First-principles data

Crystal, Symmetry, Case, measured, Theory, Remark, Result
ZnSn5O6, "Pm, #6", "two-dimensional crystal, thickness 1 layer", -, DFT (r2SCAN), doubtful, ionization potential 5.40 eV
epsilon-FeSi, P213, "(001) surface, 6.6 Å film", -, DFT-PBE, doubtful: it includes the strain energy of another functional's geometry, specific surface energy 2.39 J m⁻²
Zr2Ti3N5, C2/m, -, -, DFT-PBE, -, mean atomic volume 10.7 Å3/atom
sulvanite VCu3S4, "P-43m, #215", "Mo_V center, site fraction 1/4", -, DFT-PBE, -, "unit-cell parameter a 5.452 Å; ⟨dNN⟩ (dopant site, 4-fold coordination) 2.280 Å; relative change in mean atomic volume 0.956 %"
V3TiO8, "Cmmm, #65", "N_O center (site 3 of 3), site fraction 1/16", -, DFT-PBEsol, -, DOS within ~0.4 eV of EF 0.407 states/eV per atom; spin polarisation near the Fermi level 67.28 %; M_tot per cell 4.999 Bohr magnetons; maximum local spin moment 0.866 Bohr magnetons
PtSrAs, "P63/mmc, #194", "(11-20) slab, 8.4 Å thick", -, RPBE, -, DOS within ~0.4 eV of EF 0.663 states/eV per atom
AlInP2, "P-4m2, #115", "(100) slab, 10.0 Å thick", -, DFT (r2SCAN), -, electron affinity 4.30 eV
pyrite-type Bi2Pt, -, -, volume 25.09 Å³/atom (diffraction), PET-OMat-S (machine-learned potential), -, mean atomic volume 26.6 Å3/atom
AuBr, "P42/ncm, #138", "two-dimensional crystal, 3-layer stack", -, DFT (LDA), -, ionization potential 5.48 eV
Cu6Pt, "C2/m, #12", -, -, PET-OMAD-S (machine-learned potential), -, K0 165 GPa
YAlN2, R-3m, "(11-20) surface, 8.0 Å film", -, hybrid DFT (HSE06), -, electron affinity 1.81 eV
AgLi4Cl3Br2, "Immm, #71", -, -, PET-MAD-S 1.6 (machine-learned potential), -, Debye temperature derived from elastic moduli 254.3 K
NaZnP, P4/nmm, "(100) surface, 10.0 Å film", -, PBE+D3, -, electron affinity 2.92 eV
antifluorite Li2S, Fm-3m, "(110) surface, 10.1 Å film", -, BLYP, doubtful: it includes the strain energy of another functional's geometry, specific surface energy 0.43 J m⁻²
PdCs2I6, "I4/mmm, #139", -, -, CHGNet 0.3.0+D3(BJ) (machine-learned potential), -, mean atomic volume 38.8 Å3/atom
Ag2GeS3, Cmc21, -, "a = 11.788, b = 7.075, c = 6.343 Å (300 K, synchrotron powder XRD, on the paper's own axes), density 4.828 g/cm³ (orthorhombic, calculated from lattice parameters, X-ray)", DFT-PBE, -, unit-cell parameter a 11.97 Å; b-axis length 7.047 Å; unit cell dimension c 6.541 Å; theoretical density 4.629 g cm⁻³; average nearest-neighbor distance 2.339 Å; average distance between Ge and its 4 nearest neighbours 2.283 Å